We ran r²SCAN+SOC on the (110) facet of tetragonal Ca2YZn3 (P4/mmm, no. 123) (film 10.1 angstroms in thickness) and found that its calculated E_gap is 0.00 eV. When tetragonal trinickel boride (I-42m, no. 121) is calculated with HISS, the calculated E_gap is 0.00 eV. Experimentally, Ni3B (Pnma) has a band gap of 0 eV (a metal, no gap). We ran HSEsol+SOC on the (10-10) facet of Ta2AlC MAX phase (P63/mmc, no. 194) (film 10.6 angstroms in thickness) and found that its calculated E_gap is 0.00 eV. Experiment gives bulk Ta2AlC (211 MAX phase, P63/mmc) a band gap of 0 eV (a metal, no gap). When the (100) facet of tetragonal Hf2IrCo2 (P4/mbm, no. 127) (film 9.9 angstroms in thickness) is calculated with r²SCAN, the calculated E_gap is 0.00 eV. When the (110) surface of Nb3Ag2 (I4/mmm) (4.7 Å film) is calculated with HSE06, the calculated E_gap is 0.00 eV. We ran WC on cubic Y6Ga2O (Fm-3m, no. 225) and found that its calculated E_gap is 0.00 eV. When the (0001) facet of trigonal TiMo2 (P-3m1, no. 164) (film 8.3 angstroms in thickness) is calculated with HSE06, the calculated E_gap is 0.00 eV. When the (001) facet of monoclinic ScCr2Te4 (C2/m, no. 12) (film 12.2 angstroms in thickness) is calculated with LDA, the calculated E_gap is 0.00 eV. We ran vdW-DF2 on the (11-20) facet of rhombohedral lead hafnate (R-3, no. 148) (film 5.6 angstroms in thickness) and found that its calculated E_gap is 2.83 eV. Measurements on bulk PbHfO3 (perovskite, Pbam) find a band gap of 3.4 eV (optical measurement). We ran HSE06 on MgZnSe2 (I-42d) and found that its calculated E_gap is 2.99 eV. We ran LDA on monoclinic HfSn2S2Se4 (Cm, no. 8) (remark: doubtful: the gap is so narrow that the bands may be crossed or inverted) and found that its calculated E_gap is 0.07 eV. When HfPd5Cu2 (I4/mmm) is calculated with HSE06, the calculated E_gap is 0.00 eV. We ran optB86b-vdW on the (11-20) surface of Pt2PdTe6 (P-31m) (10.5 Å film) and found that its calculated E_gap is 0.00 eV. We ran r²SCAN+SOC on the (100) surface of Sc2Pt5Zn (Pbam) (8.3 Å film) and found that its calculated E_gap is 0.00 eV. We ran HSE06 on Zr2Ti2SiGe3Te4 (Fmm2) and found that its calculated E_gap is 0.00 eV. We ran r²SCAN+rVV10 on the (111) facet of cubic Sc6Al2O (Fm-3m, no. 225) (film 20.2 angstroms in thickness) and found that its calculated E_gap is 0.00 eV. When the (110) facet of orthorhombic K3NbSe2Te2 (Fmm2, no. 42) (film 20.2 angstroms in thickness) is calculated with optPBE-vdW, the calculated E_gap is 1.37 eV. We ran PBEsol on a (100) film of iridium oxide (around 9 angstroms thick, outermost oxygen swapped out for sulfur) and found that its calculated E_gap is 0.00 eV. We ran PBEsol on the (100) facet of tetragonal V3Si2 (P4/mbm, no. 127) (film 12.6 angstroms in thickness) and found that its calculated E_gap is 0.00 eV. We ran HSE06 on a (100) film of TiNiSi2 (~11 Å thick, indexed on the ordered crystal's axes, outermost Ti replaced by Zr) and found that its calculated E_gap is 0.00 eV. When tetragonal Ta3Nb3W4Mo2 (I4/mmm, no. 139) is calculated with PBEsol, the calculated E_gap is 0.00 eV. We ran PBEsol on a (110) film of LaPt (~13 Å thick) and found that its calculated E_gap is 0.00 eV. We ran HSE06 on cubic Hf4IrRh3As4 (P-43m, no. 215) and found that its calculated E_gap is 0.91 eV. When monoclinic NbCr2W2 (Cm, no. 8) is calculated with HSE06, the calculated E_gap is 0.00 eV.